First-principles data

Compound  Space group  System  Theory  Result  experiment
ErCr2Ga2  No. 139  -  MACE-MPA-0 (machine-learned potential)  E_f -0.06 eV atom⁻¹  -
Sc4Co2PdZn  No. 166  spins ferromagnetic  vdW-DF2  magnetic moment 0.05 μ_B/atom  -
Ba2CoB2O6  No. 166  +3.6% biaxial strain in the (0001) plane  r²SCAN  spin polarization around the Fermi energy -100 %; max. atomic spin moment m_s 2.685 Bohr magnetons; average in-plane stress (tensile positive) 9.880 GPa  -
D0a TaNi3  -  -  SevenNet-l3i5 (machine-learned potential)  atomic volume 12.3 A^3/atom  volume = 12.22 Å³/atom (diffraction)